Formula, Space group, System, Method, Remark, Result, experiment
Ge1 Y1, P6₃/mmc, starting prototype: wurtzite, r2SCAN, -, atomic volume 31.7 Å³/atom, -
Ag1 Lu1 S1 Se2 Sr1, Cmcm, -, PBEsol, -, formation energy from the elements -1.53 eV atom⁻¹, -
Ge3 Sn4, C2/m, -, r2SCAN, "doubtful: the average over energy may be far from the value at the Fermi level itself, and can even change the other way", electronic DOS in a window of about ±0.2 eV centered on the Fermi energy 0.433 states/eV per atom, -
coesite (SiO₂), -, -, BKS (force field), -, atomic volume 11.6 Å³/atom, volume 11.38 Å³/atom (diffraction)